DFT results

ordered MgTe<sub>0.25</sub>Se<sub>0.75</sub> [P-43m] was studied in PBEsol+D3, where its CBM effective mass equals 0.21 m0.
LiCuTa2O6 [R3] was studied in GGA-PBE, where its crystal density equals 7.908 g/cm3, its average distance from each atom to its closest neighbor equals 1.972 Å, its lattice parameter along the a axis equals 5.221 Å, its cell parameter along the c axis equals 14.10 Å and its mean distance between the copper site and the 3 closest atoms equals 2.024 Å.
Within GGA-PBEsol, SnTiSr<sub>2</sub>O<sub>6</sub> [P4/mmm] (under +4.5% shear between [110] and [001]) (remark: doubtful) is found to have a direction-averaged hole mass m<sub>h</sub> (harmonic mean) of 1.118 m0.
A two-dimensional (2D) nanosheet of tungsten dioxide was studied in GGA-PBE, where its ionization energy equals 6.4 eV.
Within DFT-LDA, ordered CuGa<sub>0.5</sub>Al<sub>0.5</sub>O<sub>2</sub> [P-3m1] (uniaxial [11-20] strain of -1%) is found to have a strain energy E<sub>s</sub> of 0.794 meV atom⁻¹ and a uniaxial stress σ (positive in tension) of -2.527 GPa.
Within HSE06@PBE, wurtzite-derived magnesium germanium nitride ((001) in-plane biaxial strain of -3%, no out-of-plane cell relaxation) is found to have a calculated minimum direct energy gap of 4.784 eV. Measurements on MgGeN2 (Pna21) find a band gap of 4.28 eV (film, optical transmittance).
Fe<sub>2</sub>TaTi [Fm-3m] was studied in SevenNet-l3i5 (machine-learned potential), where its cell volume per atom equals 14 Å³/atom.
Within PET-OMat-S (machine-learned potential), a sheet of Bi2SbAsSe3Te3 (-2% biaxial strain in its plane) is found to have a strain energy E<sub>s</sub> of 5.376 meV atom⁻¹ and a mean in-plane stress (σ<sub>xx</sub> + σ<sub>yy</sub>)/2 (negative in compression) of -1.439 N/m.
half-Heusler MgLiP (uniaxial [110] strain of +1%) was studied in GGA-PBEsol, where its cell volume per atom equals 18 Å³/atom.
rock salt silver bromide [Fm-3m] was studied in PBE+D3, where its cell volume per atom equals 24 Å³/atom. As measured, it has a volume of 24.04 Å³/atom (diffraction).
Within GGA-PBE, Sn<sub>7</sub>La<sub>3</sub> [Cmmm] (remark: doubtful: it includes the strain energy of another functional's geometry) is found to have a formation energy per atom of -0.6 eV per atom.
Within GGA-PBE, NbAlSr<sub>3</sub>O<sub>7</sub> [I4mm] (remark: doubtful: the gap is so narrow that the bands may be crossed or inverted) is found to have a calculated minimum direct energy gap of 0.624 eV.
Within PBE0@PBE, Zn<sub>5</sub>MgO<sub>6</sub> [P3m1] ((0001) in-plane biaxial strain of +2%, no out-of-plane cell relaxation) is found to have a calculated minimum direct energy gap of 3.337 eV.
ZrSi<sub>3</sub>O<sub>8</sub> [P3] (P = 1.5 GPa) was studied in r²SCAN, where its cell volume per atom equals 17 Å³/atom.
SnVSe<sub>4</sub> [P-3m1] was studied in PBE+D3(BJ), where its lattice parameter along the a axis equals 3.648 Å, its cell parameter along the c axis equals 11.65 Å, its crystal density equals 6.004 g/cm3, its average distance from each atom to its closest neighbor equals 2.612 Å, its minimum first-shell coordination distance d<sub>min</sub> of Sn equals 2.681 Å and its maximum distance from Sn to its first-shell neighbors equals 2.681 Å.
Within GGA-PBE, ordered Co<sub>2</sub>Hf<sub>0.5</sub>Zr<sub>0.5</sub>Si<sub>2</sub> [Cmmm] is found to have a cell volume per atom of 14 Å³/atom.
Within GGA-PBEsol, inverse perovskite InTi<sub>3</sub>N (remark: without LO-TO splitting) is found to have a highest-frequency Γ mode without LO–TO splitting of 598 cm-1.
ordered Cd<sub>0.5</sub>Zn<sub>0.5</sub>S [Ima2] ((100) plane strained biaxially by -1.5%) was studied in GGA-PBE, where its cell volume per atom equals 23 Å³/atom.
Within GGA-PBEsol, LiFeS2 [C2/m] (+3% biaxial strain in the (001) plane, other dimensions held) is found to have a total magnetic moment per atom of 0.0 μB/atom.
MgSn5O6 [Cm] was studied in PBEsol+D3(BJ), where its calculated energy gap equals 0.7 eV.
MnIr [P4/mmm] ((001) in-plane biaxial strain of +2.4%, no out-of-plane cell relaxation) was studied in GGA-PBEsol, where its total magnetic moment per atom equals 0.0 μB/atom.
zinc sulfide [P6<sub>3</sub>/mmc] was studied in DFT-LDA, where its G<sub>H</sub> equals 27.53 GPa, its polycrystalline Young's modulus (Hill) equals 76.18 GPa and its energy per atom referenced to form 1 in space group P63mc equals 206.9 meV atom⁻¹. In the lab, ZnS (phase not stated) shows a Young's modulus of 74.5 GPa. In the lab, ZnS (sphalerite, F-43m) shows a shear modulus of 32.3 GPa (isotropic polycrystal average).
columbite titanium dioxide ((010) plane strained biaxially by +0.5%) was studied in GFN1-xTB (tight binding), where its cell volume per atom equals 9 Å³/atom. When unstrained TiO2 (P42/mnm) is measured, the volume is 10.41 Å³/atom (diffraction).
ordered MoS<sub>1.5</sub>Se<sub>0.5</sub> [P3m1] (uniaxial [1-100] strain of -1.5%) was studied in PBE+D3(BJ), where its lattice parameter along the a axis equals 3.147 Å, its cell parameter along the c axis equals 12.27 Å, its crystal density equals 5.738 g/cm3, its average distance from each atom to its closest neighbor equals 2.410 Å, its minimum first-shell coordination distance d<sub>min</sub> of S equals 2.386 Å and its maximum distance from S to its first-shell neighbors equals 2.407 Å.
AlVO<sub>3</sub> [R-3] ((0001) in-plane biaxial strain of -4.5%, no out-of-plane cell relaxation) was studied in GGA-PBEsol, where its average distance from each atom to its closest neighbor equals 1.822 Å, its minimum first-shell coordination distance d<sub>min</sub> of V equals 1.929 Å and its maximum distance from V to its first-shell neighbors equals 1.987 Å.
Within BLYP, TaBiPb<sub>2</sub>O<sub>6</sub> [P4/mmm] is found to have a cell volume per atom of 16 Å³/atom.
In<sub>5</sub>AgS<sub>8</sub> [F-43m] ((001) plane strained biaxially by +2%) was studied in PW91, where its cell volume per atom equals 24 Å³/atom.
Al<sub>4</sub>YScN<sub>6</sub> [Cm] was studied in PET-OMat-S (machine-learned potential), where its compression modulus equals 167 GPa.
Within PET-MAD-S 1.6 (machine-learned potential), Zr<sub>2</sub>N<sub>2</sub>O [P2<sub>1</sub>/m] ((001) plane strained biaxially by +1.5%) is found to have a lowest Γ-point phonon frequency excluding acoustic modes (imaginary reported as negative) of -25.20 cm-1.
Within GGA-PBE, NiCuCaP<sub>2</sub> [I-4m2] is found to have a density of states within about 0.2 eV of the Fermi energy of 0.255 states/eV per atom.
ordered Sn<sub>0.5</sub>Ge<sub>0.5</sub> [F222] ((100) in-plane biaxial strain of -3.6%, no out-of-plane cell relaxation) was studied in GGA-PBEsol, where its average distance from each atom to its closest neighbor equals 2.687 Å, its minimum first-shell coordination distance d<sub>min</sub> of Sn equals 2.740 Å and its maximum distance from Sn to its first-shell neighbors equals 3.039 Å.
Within SevenNet-l3i5 (machine-learned potential), ZnSiPAs [R3m] ((0001) plane strained biaxially by -3%) is found to have a cell volume per atom of 20 Å³/atom.